DFT results

## Pt2Pd2Sn (C2/m), (110) surface, 10.2 Å film
DFT-PBEsol results
E_vac − EF: 5.0 eV

## CrMn2Si (Fm-3m), Ti substituting for Mn, 1 in 16
SevenNet-0 (machine-learned potential) results
substitution energy: -0.1 eV

## TiPd3Zn4 (P4/mmm)
DFT-r2SCAN results
V/N: 14 Å^3/atom

## Mo2CoB2 (Immm), (100) surface, 7.9 Å film
DFT-r2SCAN results
remark: doubtful: the cells may differ in a second way, such as a distortion that only some of them made, so their differences needn't come from the stated change
N(E) within ~0.2 eV of EF: 0.676 states/eV per atom

## CsPSSe2(110) surface (Immm), t_film = 5.7 Å
DFT-PBEsol results
surface energy: 0.1 J/m^2

## AuCu4Sn3 (Pmm2), Ag_Au, substitution level 1/4
DFT-PBEsol results
substitution energy: 0.3 eV

## Cd2GeSe4 (Fmm2)
DFT-r2SCAN results
V/N: 29 Å^3/atom

## Zr2Ge (P-62m)
DFT-HSE06 results
N(E) within ~0.2 eV of EF: 0.404 states/eV per atom

## TaAg5Pt3 (Imm2)
DFT-r2SCAN results
N(E) within ~0.4 eV of EF: 0.454 states/eV per atom

## YMnGe, (001) film, about 14 Å thick (on the ordered crystal's own axes), with La for the outermost Y
HISS results
net spin moment: 1.2 Bohr magnetons per atom

## FrK2CrO4(100) surface (I-42m), t_film = 6.4 Å
DFT-r2SCAN results
mean nearest-neighbour distance: 2.055 Å
extent of the slab's atomic coordinates along the surface normal: 5.531 Å
shortest interatomic contact: 1.675 Å

## In3AlAs4 (R-3m)
HISS results
N(E) within ~0.4 eV of EF: 0.370 states/eV per atom

## YZr3(0001) surface (P63/mmc), t_film = 10.4 Å
PET-OMat-S (machine-learned potential) results
surface energy: 1.3 J/m^2

## HfTaAu(100) surface (P4/nmm), t_film = 10.3 Å
mBEEF results
remark: doubtful: it includes the strain energy of another functional's geometry
surface energy: 2.1 J/m^2

## Zr2NbPt9 (P4/mmm), neutral Nb-on-Pt antisite (site 4 of 4), 24-atom cell, from the pure elements
DFT-r2SCAN results
energy of formation: 0.2 eV

## Sr3MnN3 (Cmcm), Pt_Mn, substitution level 1/4
DFT-PBEsol results
total magnetic moment per cell: 1 μ_B
max. atomic spin moment ms: 1.074 μ_B

## LaYBC2 (I4mm), (100) surface, 11.2 Å film
DFT (LDA) results
N(E) within ~0.2 eV of EF: 0.506 states/eV per atom

## ScSe2 (P-1), freestanding sheet, 3-layer-thick film
rVV10 results
remark: doubtful
me*: 0.96 m₀

## NaTePO5 (P-1), F_O (site 5 of 5), substitution level 1/20
DFT-r2SCAN results
substitution energy: 0.9 eV

## RhHg2 (P4/mmm), V_Hg[0], cell size N_atoms = 24
DFT-r2SCAN results
mean outward NN displacement Δr around the defect: -0.062 Å
maximum displacement of a host atom from its unrelaxed position: 0.137 Å

## Zr3O (P6322), Bi_Zr, substitution level 1/18
r2SCAN-L results
remark: doubtful: it includes the strain energy of another functional's geometry
substitution energy: 1.0 eV

## In8TeSeS2 (Cm)
PET-OMAD-S (machine-learned potential) results
Hill shear modulus: 15.89 GPa
E_VRH: 41.65 GPa
highest Γ-point phonon frequency of the simulation cell: 179.9 cm⁻¹
ΔE_mix vs. C2/m In4TeS and C2/m In4SeS: 3.369 meV atom⁻¹
VRH Poisson's ratio: 0.310
longitudinal wave speed cL in a polycrystal: 3.009 km s⁻¹

## LaTeO4F(010) surface (C2/m), t_film = 7.6 Å
SevenNet-0 (machine-learned potential) results
surface energy: 0.3 J/m^2

## RbSnCl2I(110) surface (P-1), t_film = 18.4 Å
DFT-HSE06 results
calculated energy band gap: 3.4 eV

## Pt2SSe3 (P21/m), freestanding sheet, 2-layer-thick film
rMS-RPBEl results
ionisation energy: 5.1 eV

## ZrTi2Te6 (P-31m)
LDA (VWN) results
N(E) within ~0.4 eV of EF: 0.537 states/eV per atom

## RuNiCuAl2 (I4mm), (100) surface, 8.9 Å film
LDA (VWN) results
N(E) within ~0.2 eV of EF: 0.537 states/eV per atom

## Ba2RhBiN (P4/mmm), B_N, substitution level 1/6
DFT-r2SCAN results
substitution energy: 2.3 eV

## PrTiGe (P4/nmm)
DFT-r2SCAN results
remark: doubtful: the cell isn't fully relaxed
V/N: 23 Å^3/atom
measured: volume 22.24 Å³/atom (diffraction)

## HfZr3O8 (Pm)
DFT-r2SCAN results
average nearest-neighbor distance around Hf (CN = 9): 2.267 Å
average nearest-neighbor distance around Zr (CN = 9): 2.276 Å

## BaRu2BP (I4mm)
PET-OMAD-S (machine-learned potential) results
remark: without LO-TO splitting
top zone-centre optical mode: 540 cm⁻¹

## cubic Gd2O3, In_Gd (site 1 of 2), substitution level 1/16
DFT-r2SCAN results
total magnetic moment per cell: 105 μ_B
max. atomic spin moment ms: 6.751 μ_B